Simulation summary

Q: What does DFT-LDA give for Sc2AlN3 [P-3m1, no. 164]?
A: The elastic constant C33 is 506.5 GPa, the elastic constant C44 is 154.0 GPa, the Hill-averaged Poisson ratio is 0.216, the longitudinal wave speed cL in a polycrystal is 10.13 km s⁻¹, the polycrystalline shear wave velocity is 6.098 km s⁻¹ and the Debye temperature from elastic constants is 933.4 K.

Q: What does MACE-MPA-0 (machine-learned potential) give for In4Al2P3Sb3 [P3m1, no. 156] (+2.25% uniaxial strain along [0001], other dimensions held)?
A: The total energy per atom referenced to zero strain is 4.032 meV/atom and the uniaxial stress (tension positive) is 1.920 GPa.

Task: estimate the HSE06@PBE result for Ge2Bi2Te5 [Cm, no. 8].
Answer: computed minimum direct band gap 0.508 eV

Task: estimate the rVV10 result for CdPbSe2 [P-6m2].
Answer: atomic volume 35.4 Å^3/atom

Q: What does DFT (PBE) give for MoFe2B4 [Immm, no. 71] (remark: doubtful: it includes the strain energy of another functional's geometry)?
A: The formation enthalpy is -0.39 eV/atom.

As measured, SiO2 (P42/mnm) at ambient pressure has a volume of 7.77 Å³/atom (diffraction).
Q: What does rigid-ion Morse (force field) give for rutile-type silicon dioxide (at 9 GPa)?
A: The atomic volume is 8.1 Å^3/atom.

Q: What does DFT (PBE) give for zinc-blende germanium carbide (+3.6% uniaxial strain along [111], other dimensions held)?
A: The computed bandgap energy is 1.55 eV.

Q: What does DFT-LDA give for orthorhombic palladium monosilicide?
A: The DOS within ~0.4 eV of EF is 0.286 states/eV per atom.

Q: What does DFT (PBEsol) give for aluminium tantalate [Cm, no. 8] (on the lattice of VTaO4)?
A: The nearest-neighbor distance averaged over all atoms is 1.832 Å and the mean Al-site bond distance (CN = 7) is 2.191 Å.

Q: What does DFT (PBE) give for CsRbMg2I6 [P-6m2, no. 187]?
A: The computed bandgap energy is 3.09 eV.

Task: estimate the DFT (PBE) result for CoAuAs2S2 [P21, no. 4] (+1.5% biaxial strain in the (010) plane).
Answer: longest As bond length in the first coordination shell 2.665 Å and out-of-plane strain ε⊥ for the (010) orientation -1.102 %

Task: estimate the MACE-MPA-0 (machine-learned potential) result for InBNP [P3m1].
Answer: elastic constant C44 27.48 GPa, Hill-averaged Poisson ratio 0.283, longitudinal wave speed cL in a polycrystal 5.067 km s⁻¹, polycrystalline shear wave velocity 2.786 km s⁻¹ and Debye temperature from elastic constants 381.7 K

Experiment gives unstrained Cs6OCl4 (R-3c) a volume of 38.18 Å³/atom (diffraction).
Task: estimate the DFT (PBE) result for Cs6OCl4 [R-3c, no. 167] (+1% biaxial strain in the (0001) plane).
Answer: atomic volume 41.6 Å^3/atom

Q: What does HSE06 hybrid DFT give for YSc4N5 [I4/m, no. 87] (-2% biaxial strain in the (110) plane)?
A: The computed minimum direct band gap is 1.413 eV.

Task: estimate the DFT (PBE) result for PbHfO2S [P4/mmm, no. 123] (at 9 GPa) (remark: without LO-TO splitting).
Answer: highest optical phonon frequency at Γ 534 cm⁻¹

Q: What does DFT (PBEsol) give for Sc2NbVAl4Sb4 [C222, no. 21] (-0.8% biaxial strain in the (010) plane)?
A: The atomic volume is 18.7 Å^3/atom.